Calculated properties

| compound | space group | system | theory | remark | result | measured |
|---|---|---|---|---|---|---|
| Ba2La2Se5 | Cmce, #64 | - | r2SCAN with independent particles and HSE06's gap, at 589 nm | - | Δn at 589 nm (for hν < direct Eg) 0.104; index of refraction at λ = 589 nm (if hν is below the direct bandgap) 2.75 | - |
| Li4CaP2 | R-3m | - | DFT-r2SCAN | - | magnetic moment per atom 0.00 μB/atom | - |
| Sc5AsS4 | Immm, #71 | - | DFT-r2SCAN | - | cell volume per atom 18.2 Å³ per atom | - |
| Sc2ZrN2 | Immm, #71 | - | isotropic Eliashberg theory in r2SCAN | - | superconducting critical temperature Tc from the isotropic Eliashberg equations 0.6 K | - |
| HfZr2N4 | Pnma | - | DFT-r2SCAN | - | theoretical density 8.05 g/cm^3; energy above the convex hull of competing phases -7 meV atom⁻¹; cohesive energy per atom 7.11 eV per atom | - |
| CdPbGeAsP | P1 | (01-1) surface | DFT-r2SCAN | perhaps lowered by a distortion | surface energy γ 0.46 J/m2 | - |
| pyrite-type MgTe2 | - | - | HSE06 with spin-orbit coupling | - | E_inv (HSE06, negative for inverted bands) 1.76 eV; HSE06+SOC band gap 1.76 eV; HSE06 topological band gap 0.00 eV | - |
| α-LiAlO2 | - | - | DFT-r2SCAN | - | cell volume per atom 8.0 Å³ per atom | LiAlO2 (P41212): volume 10.52 Å³/atom (diffraction) |